Computed values

Compound	Space group	System	Functional	Calculated energy gap [eV]	experiment
orthorhombic WRhPt₃Ni(110) surface	No. 63	8.1 Å film	AM05	0.00	-
tetragonal MgLaPd₂Al(100) surface	No. 129	6.4 Å film	PBEsol	0.00	-
tetragonal Ni₃Ga₂Al(110) surface	No. 123	8.1 Å film	r2SCAN+rVV10	0.00	-
Fe (iron)	-	film, in (0001) orientation,, about 8 Å thick, with Ag for the outermost Fe	HSE06	0.00	-
rhombohedral Co₃NiAl₃	No. 160	-	PBEsol+DMFT	0.00	-
tetragonal K₄InBr₄Cl	No. 87	-	PBEsol	3.00	-
Pt2Pd3Cu	P4/mmm	(110) surface, 7.8 Å film	HSE06	0.00	-
orthorhombic Pd₅Ag₃	No. 38	-	HSE06	0.00	-
monoclinic Y₂Fe₂CSn₂(010) surface	No. 12	10.1 Å film	HSE06	0.00	-
TaNbP2	Pm	-	PBEsol+DMFT	0.00	-
monoclinic In₅P₂As₃(100) surface	No. 5	4.7 Å film	HISS	0.92	In5P2As3 (alloy, F-43m): band gap = 0.79 eV (film, 77 K, photoluminescence)
tetragonal La₃Pd₂Si₂N₃(100) surface	No. 139	3.9 Å film	HSE06	0.00	-
Ti3Ag	P4/nmm	(100) surface, 8.6 Å film	HSE03	0.00	-
monoclinic MgCd₂Te₃	No. 9	-	r2SCAN+rVV10	1.72	-
At	Cmce	sheet, 2 layers	HSE12s	1.36	-
O3-NaTiS2	R-3m	(11-20) surface, 13.9 Å film	HSE06	0.00	-
cubic PdAgZn₂(110) surface	No. 225	10.8 Å film	rev-vdW-DF2	0.00	-
monoclinic La₂CrO₆(001) surface	No. 15	4.0 Å film	BEEF-vdW	2.67	bulk La2CrO6 (C2/c): band gap = 2.39 eV (powder, diffuse reflectance absorption edge)
Li5CuO4	P-1	(100) surface, 13.2 Å film	HISS	3.40	-
rhombohedral AgCu₈(101̄1) surface	No. 148	11.3 Å film	HSE06	0.00	-
Mg₂Zn₂Al	-	film, in (100) orientation,, about 13 Å thick (on the ordered crystal's own axes), with Ca for the outermost Mg	mBEEF	0.00	-
tetragonal HfFeGe(001) surface	No. 129	18.7 Å film	N12	0.00	-
monoclinic La₂Ni₂Sn	No. 10	-	r²SCAN	0.00	-
tetragonal Ba₂SnBi₂(100) surface	No. 127	16.8 Å film	r2SCAN+SOC	0.00	-